Compound  Space group  Case  expt.  Theory  Remark  Result
tetragonal Sr2ScO3Cl  P4/nmm, tetragonal  -  -  r2SCAN  -  strongest IR peak position 314 cm-1; I_IR of the strongest band 1377 km/mol; IR intensity summed over all modes 4871 km/mol; frequency of the highest polar LO mode 716 cm-1
tetragonal Ba2RhO3F  P4/nmm, tetragonal  -  -  r2SCAN  without LO-TO splitting  maximum zone-center phonon frequency (no LO-TO splitting) 607 cm-1
gamma2-Mn5Al8  R3m  at 600 K  -  r2SCAN  metallic, and in good metals electrons carry most of the heat; the lattice part leaves out scattering by electrons, so may be too high  κ_L along a 1.5 W/(m·K); LTC along the b-axis 1.5 W/(m·K); κ_ph ∥ c 1.5 W/(m·K)
dissakisite CaLaMgAl2Si3O12(OH)  -  -  -  r2SCAN  -  shortest H–O distance 0.99 Å; shortest Si–O distance 1.59 Å; shortest Al–O distance 1.83 Å; shortest Mg–O distance 1.99 Å; shortest La–O distance 2.34 Å; shortest Ca–O distance 2.35 Å
Mg3Ti2O7  Cmc21  at 300 K  -  r2SCAN  -  frequency below which phonons contribute 50% of κ_L in 100 nm grains 93 cm-1; frequency below which phonons contribute 90% of κ_L in 100 nm grains 329 cm-1
alpha-SrCN2  Pnma, orthorhombic  holes  -  HSE06 with spin–orbit coupling  -  max. power factor/τ (T = 300 K) 13 ×10¹⁰ W/(m K² s); max. power factor/τ (T = 600 K) 42 ×10¹⁰ W/(m K² s); max. power factor/τ (T = 900 K) 60 ×10¹⁰ W/(m K² s)
orthorhombic KNaTe  Pnma, orthorhombic  -  -  r2SCAN and r2SCAN+rVV10  -  ε(0) 8
scheelite-type BaMoO4  -  -  linear thermal expansion coefficient = 8.53 10⁻⁶/K (powder, 298 to 1273 K, high-temperature X-ray diffraction)  r2SCAN  -  average linear thermal expansion coefficient at 100 K 8.1 ppm/K; average linear thermal expansion coefficient at 200 K 10.6 ppm/K; average linear thermal expansion coefficient at 300 K 11.5 ppm/K; average linear thermal expansion coefficient at 400 K 11.9 ppm/K; average linear thermal expansion coefficient at 500 K 12.2 ppm/K; average linear thermal expansion coefficient at 700 K 12.4 ppm/K
hexagonal CrN2  P-6m2, hexagonal  -  -  r2SCAN  -  ε(0) 21
cubic V4SiTe4S4  F-43m, cubic  -  -  r2SCAN  may be too low, without LO-TO splitting  maximum phonon frequency 417 cm-1
bcc Al  -  -  -  r2SCAN  has imaginary modes  wavenumber of the most imaginary phonon mode -113 cm-1; maximum phonon frequency 341 cm-1
rhombohedral NaVSe2  R-3m, rhombohedral  -  -  r2SCAN+U and HSE06  -  ε(0) 17